Within r2SCAN, enargite-type Cu$_{3}$PS$_{4}$ is found to have a density of 4.24 g/cm³, an energy above competing phases of -63 meV/atom and a cohesive energy of 3.72 eV/atom. The (120) surface of Ga3AlN4 [Pmn21] was studied in r2SCAN, where its surface energy equals 2.05 J/m2. Within HSE06+D3, AlAsO3 [R-3] (remark: relaxed again to a c axis 16% shorter than its try's) is found to have a bulk modulus in HSE06 of 63 GPa, a shear modulus in HSE06 of 39 GPa and a Young's modulus in HSE06 of 96 GPa. inverse perovskite SnSr$_{3}$O was studied in r2SCAN+rVV10, where its volume equals 26.9 Å³/atom. Within HSE06 without dispersion (on r2SCAN+rVV10's structures), rhombohedral Al$_{2}$CS [R$\bar{3}$m] (scheme: MBD-FI, parts: layers) is found to have an exfoliation energy in HSE06 without a dispersion term of -2.4 meV/Å². Within PBE0, orthorhombic AlCoF5 [Immm, No. 71] is found to have a formation energy of -3.19 eV/atom. Measurements on Th2BiN2 (I4/mmm) find a volume of 22.62 Å³/atom (diffraction). Within the RPA on the volume (on r2SCAN's orbitals), tetragonal Th$_{2}$BiN$_{2}$ [I4/mmm] is found to have a volume by the RPA of 23.05 Å³ per atom. As measured, ZrIrSi (Pnma) has a band gap of 0 eV (a metal, no gap). Within PBEsol+DMFT at 600 K with a fixed double counting, paramagnetic, ZrIrSi [Pnma] is found to have a paramagnet's gap by DMFT of 0.0 eV, a mass enhancement by DMFT of 1.03, an electronic heat capacity coefficient γ by DMFT, per formula unit of 4.5 mJ/(mol K²), an instantaneous local moment by DMFT of 1.286 μB and a lasting local moment by DMFT of 0.05 μB. trigonal BaS$_{2}$H$_{2}$ [P$\bar{3}$m1] was studied in diffusion Monte Carlo on cohesion (with LDA's fixed nodes), where its cohesive energy by diffusion Monte Carlo equals 3.56 eV per atom. Experiment gives Al2Fe3Si3 (P-1) a band gap of 0.18 eV (polycrystal, Arrhenius plot of resistivity). Within HSE06, triclinic Al$_{2}$Fe$_{3}$Si$_{3}$ [P$\bar{1}$] is found to have a computed least direct gap of 1.16 eV. orthorhombic Mn$_{2}$Sc [Cmcm] was studied in r2SCAN, where its bulk modulus equals 66 GPa. Within a test of r2SCAN+U's magnetic order (no splitting calculated), quadruple perovskite Mn$_{4}$Cu$_{3}$YO$_{12}$ (remark: not an altermagnet) is found to have a mean altermagnetic splitting in HSE06 of 0.000 eV. Sn4Te3Se [P2/c] was studied in r2SCAN+rVV10, where its formation energy equals -0.31 eV/atom. The (100) surface of ScSeS [Pnma] was studied in r2SCAN+rVV10, where its surface energy equals 0.36 J/m2. The (11$\bar{1}$) surface plane of monoclinic In$_{3}$YN$_{4}$ [Cm] was studied in r2SCAN, where its surface energy equals 1.34 J/m2. orthorhombic CaKAsO$_{4}$ [Cmcm] was studied in r2SCAN, where its volume equals 15.0 Å³/atom. Within r2SCAN+U, monoclinic MnRbF$_{4}$ [P2$_{1}$/c] (remark: the magnetic order is undecided) is found to have a net magnetic moment of 0.67 μB/atom. thortveitite-type Mn2P2O7 [C2/m] was studied in r2SCAN+U, where its largest atomic moment equals 4.26 μB, its magnetisation equals 0.00 T and its lead of parallel spins over the best other order equals -2 meV per magnetic atom. orthorhombic CuYBaS$_{3}$ [Cmcm] was studied in HSE06, where its computed least direct gap equals 2.37 eV and its computed band gap with spin-orbit coupling equals 2.11 eV. Within r2SCAN+rVV10, orthorhombic CrCl$_{2}$F [Immm] is found to have a formation energy of -2.09 eV/atom. cubic Ni$_{4}$Cu$_{3}$NaO$_{12}$ [Im$\bar{3}$] was studied in r2SCAN, where its volume equals 8.9 Å³/atom. Within r2SCAN, orthorhombic Ni$_{2}$Ho$_{3}$Si$_{3}$ [Cmcm] is found to have a formation energy of -0.88 eV/atom. AlSb [F-43m] was studied in the relaxation of a second structure type (r2SCAN+rVV10), where its computed change of the functional's gap to the rock-salt form equals -1.44 eV and its change of volume to the rock-salt form equals -20.3 %. rhombohedral AlBiO$_{3}$ was studied in r2SCAN+rVV10, where its shear modulus equals 79 GPa and its Young's modulus equals 200 GPa.